{"formula": "hexagonal Ge1 Mn1 Ni1", "sg": "P6_3/mmc", "case": "spins up-up-down-down", "xc": "rVV10", "largest on-site spin moment [Bohr magnetons]": 2.873, "energy relative to the ferromagnetically initialized state [meV per Mn atom]": 16.09}
{"formula": "CuFeO2", "sg": "P63/mmc", "case": "spins 90° spiral", "xc": "DFT (PBEsol)", "largest on-site spin moment [Bohr magnetons]": 1.013, "ΔE vs. the FM-start solution [meV per Fe atom]": 4.351, "measured": "CuFeO2 (R-3m): ordered moment = 4.4 μB (for Fe, by neutron diffraction)"}